| compound | space group | case | expt. | method | remark | result |
|---|---|---|---|---|---|---|
| Au3Al2 | Pnma | (100) surface, 17.9 Å film | - | GGA-PBEsol | - | surface energy σ 1.42 J/m² |
| SrIn₅ (101̄0) surface | P6/mmm | 9.0 Å film | - | r2SCAN+SOC | - | surface energy σ 0.57 J/m² |
| ordered Sn₀.₅Ge₀.₅O₂ | C2/m | - | - | DD-r2SCANH | - | theoretical widest DOS gap near the Fermi level E_F 5.688 eV; theoretical electronic gap between occupied and empty levels 5.688 eV |
| Rb2Mo3As3 | P-6m2 | Cs substituting for Rb (site 1 of 2), 1 in 8 | - | GGA-PBEsol | - | near-Fermi-level density of states (DOS, window half-width ≈ 0.4 eV) 0.547 states/eV per atom |
| ZrAuZn₂ | - | (110)-oriented film, about 9 Å thick | - | v2-sregTM | - | vacuum work function 4.35 eV |
| TiAu₂Cu | P4/mmm | Hg at the Au position, 1 in 16 | - | r²SCAN | - | ΔE_sub 0.61 eV |
| InCoTiS₃ | P2₁/m | neutral Co monovacancy, 36-atom cell | - | HSE | doubtful: the average over energy may be far from the value at the Fermi level itself, and can even change the other way | near-Fermi-level density of states (DOS, window half-width ≈ 0.4 eV) 0.076 states/eV per atom; spin polarization near the Fermi level -75.09 % |
| NiCO3 | R-3c | - | ordered moment 1.9 μB (for Ni, at 4.5 K, by neutron diffraction, on a powder) | LAK | not the ground state | largest single-site spin moment (m_max) 1.728 μ_B |
| ScGeTaO₆ | P4₂nm | Ca at the Sc position, 1 in 4 | - | r²SCAN | - | theoretical widest DOS gap near the Fermi level E_F 3.054 eV; theoretical electronic gap between occupied and empty levels 0.000 eV |
| MgCu2In | Fm-3m | (110) surface, 4.4 Å film | - | r²SCAN | - | surface energy σ 0.89 J/m² |
| ordered Sb₂Se₂Te₀.₅S₀.₅ | C2/m | - | - | PET-MAD-S 1.6+D3(BJ) (machine-learned potential) | - | compression modulus 37 GPa |
| MoRu₂Ni₂ | Fmm2 | - | - | r²SCAN | - | near-Fermi-level density of states (DOS, window half-width ≈ 0.4 eV) 1.191 states/eV per atom; Hill shear modulus 111.3 GPa; polycrystalline Young's modulus (Hill) 294.1 GPa; Hill-averaged Poisson ratio 0.321; speed of sound (longitudinal, polycrystalline) 6.241 km/s; S-wave velocity of the polycrystalline material 3.207 km/s |